- monoclinic Y₂ScPt₆Pd₃ (#12): r²SCAN+SOC N(E) within ~0.4 eV of E_F 0.664 states/eV per atom
- cubic Co₃Pt (#221): r²SCAN N(E) within ~0.4 eV of E_F 0.840 states/eV per atom, spin polarisation in the vicinity of the Fermi level -73.90 %, maximum atom-resolved spin moment 2.102 μ_B
- monoclinic calcium metavanadate (CaV₂O₆) (#12): PBEsol B_0 28 GPa [experimental value: bulk modulus 49.1 GPa (powder, high-pressure synchrotron X-ray diffraction)]
- monoclinic Sr₂ZnPAs (#11): r²SCAN hole effective mass (harmonic mean over directions) 0.221 m_0
- orthorhombic gallium vanadate (GaVO₄) (#63): PBEsol frequency of the lowest Γ-point optical mode (negative values denote imaginary frequencies) 148.9 cm⁻¹, average ε_∞ 4.454, static refractive index n(0) averaged over directions 2.110
- Pb3CdS4 (R-3m): PET-MAD-S 1.6 (machine-learned potential) (remark: without LO-TO splitting) ω_max(Γ) 248 cm⁻¹
- InNbO4 (C2/m): PBEsol ΔH_f -2.3 eV per atom
- hexagonal tantalum diarsenide (TaAs₂) (#181): PET-MAD-S 1.6 (machine-learned potential) (remark: without LO-TO splitting) ω_max(Γ) 199 cm⁻¹ [experimental value: TaAs2 (monoclinic, C2/m): highest zone-centre phonon 286.3 cm⁻¹ (single crystal, 10 K, polarized Raman scattering)]
- tetragonal Cd₃Be₂SeTe₄ (#119): PBEsol elastic-constant Debye temperature T_D 204.9 K
- monoclinic dizirconium carbide (Zr₂C) (#12): PET-OMat-S (machine-learned potential) average volume per atom 17 Å^3/atom
- tetragonal GaBP₂ (#115), +0.8% strain applied along the [100] axis: GW (G0W0@HSE06) theoretical lowest direct band-gap energy E_dir 1.675 eV
- tetragonal TaAu (#123), in the TaPt lattice: HISS frequency of the lowest Γ-point optical mode (negative values denote imaginary frequencies) 131.7 cm⁻¹
- BaCaGa (I4mm): PBEsol elastic tensor component C13 15.06 GPa, elastic tensor component C33 27.95 GPa, elastic tensor component C44 13.89 GPa, direction-averaged ω_p 3.479 eV, ab-plane unscreened plasma frequency 3.811 eV, c-axis unscreened plasma energy 2.693 eV
- rhombohedral FeZnSn₂O₆ (#146): PBEsol lattice parameter along the a axis 5.322 angstrom, unit-cell parameter c 14.06 angstrom, theoretical density 6.568 g/cm^3, ⟨d_NN⟩ 2.035 angstrom
- orthorhombic ordered AlP₀.₄As₀.₄Sb₀.₂ (#44), pressurized to 2 GPa: HSE06 theoretical lowest direct band-gap energy E_dir 1.631 eV
- L12 CrNi₃, -2% strain applied along the [001] axis: SevenNet-l3i5 (machine-learned potential) average volume per atom 11 Å^3/atom
- triclinic BeZnGe₂P₂As₂ (#1): HSE06 theoretical density 4.498 g/cm^3, ⟨d_NN⟩ 2.269 angstrom, lattice parameter along the a axis 5.427 angstrom, length of lattice vector b 5.428 angstrom, unit-cell parameter c 6.619 angstrom, Be–neighbour distance averaged over the 4 closest atoms 2.233 angstrom
- orthorhombic FrK₄Br₅ (#71), +2.4% strain applied along the [010] axis: HSE06 theoretical lowest direct band-gap energy E_dir 5.267 eV
- cinnabar-type HgSe (P3221), -1.5% biaxial strain in the (11-20) plane: r²SCAN+D3(BJ)-ATM average volume per atom 26 Å^3/atom [experimental value: unstrained HgSe (F-43m): volume 28.07 Å³/atom (diffraction)]
- hexagonal InGaAlN₃ (#186): rev-vdW-DF2 theoretical bandgap 0.9 eV
- monoclinic Sn₆S₂SeTe₃ (#12): optB88-vdW theoretical bandgap 0.0 eV
- orthorhombic CoBiS (#31), +2.25% (010) biaxial strain, out-of-plane dimension fixed: r²SCAN frequency of the lowest Γ-point optical mode (negative values denote imaginary frequencies) 80.65 cm⁻¹
- Ni3Si (Pm-3m), +4.5% shear strain between [110] and [001]: MACE-MPA-0 (machine-learned potential) strain energy per atom 8.918 meV atom⁻¹, shearing stress (τ) 5.878 GPa
- Al2S3 (Pbcn): r²SCAN theoretical bandgap 3.3 eV [experimental value: Al2S3 (α, P61): band gap 4.1 eV (300 K)]